Calculated properties

Crystal  Symmetry  System  Theory  Result  expt.
Sn2In3Cu2  No. 12  -  HSE  V/N 21.9 Å³ per atom  -
chalcopyrite silver indium diselenide  -  -  PET-OMAD-S (machine-learned potential)  V/N 27.3 Å³ per atom  volume = 27.27 Å³/atom (diffraction)
MoW2Se3Te3  P3m1  -  HSE  calculated E_gap 0.00 eV  -
BiMnFr  No. 129  lattice fixed to that of FrMnSb  HSE  calculated E_gap 1.00 eV  -
Cd3Hg2ZnS6  P3m1  -  TASK  directional harmonic mean hole mass ⟨1/mh*⟩⁻¹ 0.463 m_e  -
Ni3ZrGe4  No. 6  -  r²SCAN  length of lattice vector a 5.087 angstrom; length of lattice vector b 3.808 angstrom; lattice constant c 6.211 angstrom; crystallographic density Dx 7.727 g cm⁻³; average nearest-neighbor distance 2.440 angstrom; conventional-cell β 94.78 deg  -
ordered Y2Sn2.5Ge0.5  No. 12  -  r²SCAN  V/N 26.5 Å³ per atom  -
PdCr3  No. 223  lattice fixed to that of V3Pd  GGA-PBEsol  magnetic moment 0.00 μB/atom  -